- AuAg3Te2 (No. 2): r2SCAN+rVV10 theoretical electronic band gap 0.00 eV [experimental value: AuAg3Te2 (cubic petzite, I4132): band gap = 0.58 eV (powder, 300 K, UV-Vis-NIR diffuse reflectance)]
- HgPd5Se (No. 123): r2SCAN K_0 146 GPa
- Ba2LaFe2O7 (I4/mmm): HSE06 theoretical energy gap for one spin direction 2.79 eV
- SnCoO3 (No. 148): r2SCAN+U shortest Sn–O bond length 2.04 Å, shortest Co–O bond length 2.06 Å
- Ni5GeB (No. 123): r2SCAN B 2p orbital occupancy per atom 2.9, mean energy of the filled boron 2p states measured from the Fermi level -4.13 eV
- RhTi4C2Se (No. 187): r2SCAN worst-axis ρ_0λ 50.8 ×10⁻¹⁶ Ω m²
- MoTi2Si6 (No. 21): r2SCAN (remark: metallic, and in good metals electrons carry most of the heat) electronic thermal conductivity κ_e at 300 K estimated using the Wiedemann-Franz law 43 W/(m·K), Pugh ratio (K/G) 1.17, speed of longitudinal sound waves 8.71 km/s, v_t 5.51 km/s, v_m 6.06 km/s, characteristic Debye temperature Θ 754 K, minimum lattice contribution to the thermal conductivity 1.9 W/(m·K)
- Y2NiGeO6 (P21/c): r2SCAN+U EFG tensor eigenvalue V_zz for Y -7.58 ×10²¹ V/m², Y-site field-gradient asymmetry parameter 0.28, EFG tensor eigenvalue V_zz for Ni 1.34 ×10²¹ V/m², Ni-site field-gradient asymmetry parameter 0.92, magnitude of the Ni quadrupole coupling constant 5.25 MHz, highest nuclear quadrupole resonance frequency of nickel 2.98 MHz
- PdMg3Y3Si2 (No. 189): r2SCAN plasma frequency 2.44 eV, root-mean-square Fermi velocity 3.90 ×10⁵ m/s, resistivity–mean free path product (ρλ) 36.7 ×10⁻¹⁶ Ω m², minimum plasma energy ħω_p 1.70 eV, plasma frequency along the direction where it is highest 3.49 eV, ρ_0λ along the best axis 20.7 ×10⁻¹⁶ Ω m²
- InAgCa (No. 189): r2SCAN ⟨q_Bader⟩(Ca) 1.37 e, ⟨q_Bader⟩(Ag) -1.01 e, ⟨q_Bader⟩(In) -0.36 e
- CoFeScP2 (No. 119): r2SCAN atomic volume 12.5 Å³/atom
- HgLi2SiO4 (No. 121): r2SCAN formation enthalpy -2.13 eV atom⁻¹
- AlIn4Y5 (No. 123): r2SCAN ε′(633 nm) -3.7, ε_2 at 633 nm 27
- BaNa4Br6 (No. 63): r2SCAN+rVV10 energy separation between the two highest valence bands 0.00 eV
- SrIr (Cmcm): r2SCAN theoretical E_g (with SOC) 0.00 eV
- Ta3Mo2Pt (P4/mmm): r2SCAN density of states at the Fermi level 0.58 per eV per atom
- NaAuP2 (C2/c): r2SCAN theoretical smallest same-k valence-to-conduction gap with SOC 0.86 eV
- AgRbF3 (No. 140): r2SCAN worst-axis ρ_0λ 43.5 ×10⁻¹⁶ Ω m²
- CrNi2Pt3 (Cmmm): r2SCAN worst-axis ρ_0λ 24.2 ×10⁻¹⁶ Ω m², current spin polarisation P 7 %
- Zn2CaAs2 (No. 164): HSE06 theoretical electronic band gap 1.29 eV
- Pb3AgZr5 (No. 193): r2SCAN R(450 nm) 43 %, R(550 nm) 48 %, R(633 nm) 50 %, R(650 nm) 50 %
- AlZn3Zr2 (No. 194): r2SCAN nearest-neighbour spacing d(Zn–Zn) 2.52 Å, shortest Zn–Al bond length 2.63 Å, shortest Zr–Zn bond length 3.04 Å
- Na2Sc2USe6 (C2/m): r2SCAN+rVV10 average Bader volume of Na 9.5 Å^3, average Bader volume of Sc 10.8 Å^3, average Bader volume of U 20.4 Å^3, average Bader volume of Se 36.6 Å^3
- La3TeO7 (No. 63): r2SCAN luminous transmittance T_lum for a 10 nm thin film 95 %, spectral extent of optical hyperbolicity 0.81 eV, average interband contribution to Im(ε) in the 800–2500 nm range 0.02
- Ca2PdZn2P3 (P63/mmc): r2SCAN formation enthalpy -0.94 eV atom⁻¹
- CaK2P4O12 (No. 82): r2SCAN K 3p orbital occupancy per atom 6.0, barycentre of the filled part of the K 3p band referenced to the valence band edge E_v -10.35 eV, P 3p orbital occupancy per atom 1.1, barycentre of the filled part of the P 3p band referenced to the valence band edge E_v -5.06 eV, O 2p orbital occupancy per atom 5.0, barycentre of the filled part of the O 2p band referenced to the valence band edge E_v -2.27 eV
- W3Mo5 (Im-3m): r2SCAN R(450 nm) 58 %, R(550 nm) 57 %, R(633 nm) 56 %, R(650 nm) 57 %
- Mg2CaRb3Br9 (No. 164): r2SCAN+rVV10 EFG tensor eigenvalue V_zz for Ca -0.199 ×10²¹ V/m², Ca-site field-gradient asymmetry parameter 0.00, magnitude of the Ca quadrupole coupling constant 0.196 MHz, highest nuclear quadrupole resonance frequency of calcium 0.042 MHz, EFG tensor eigenvalue V_zz for Mg 0.028 ×10²¹ V/m², Mg-site field-gradient asymmetry parameter 0.00
- Ba2Ca3Zn2 (Cmmm): r2SCAN perceptual lightness L* 82, a* coordinate in CIELAB color space 0.00, b* coordinate in CIELAB colour space 13, chroma in the CIE L*a*b* colour space 13
- AcMnTl2Cl8 (No. 2): r2SCAN+U+rVV10 theoretical electronic band gap 0.98 eV
- ZnIrTiMg (No. 216): r2SCAN shortest Mg–Ir bond length 2.70 Å, shortest Ti–Zn bond length 2.70 Å
- AuMg3N (No. 221): r2SCAN plasma frequency 5.13 eV, root-mean-square Fermi velocity 7.74 ×10⁵ m/s, resistivity–mean free path product (ρλ) 15.4 ×10⁻¹⁶ Ω m²